{"compound": "HfCoNiSi₂", "space_group": "I4̄m2", "method": "GGA-PBEsol", "average volume per atom [Å³/atom]": 13.1}
{"compound": "MnP-type platinum silicide", "experiment": "volume = 14.95 Å³/atom (diffraction)", "method": "PET-OMat-S (machine-learned potential)", "average volume per atom [Å³/atom]": 15.3}
{"compound": "Pd₃PtS₄", "space_group": "Fmmm", "method": "r²SCAN", "average volume per atom [Å³/atom]": 18.8}
{"compound": "Y₅Sc₃In₄N₁₂", "space_group": "I4̄m2", "method": "GGA-PBEsol", "average volume per atom [Å³/atom]": 13.0}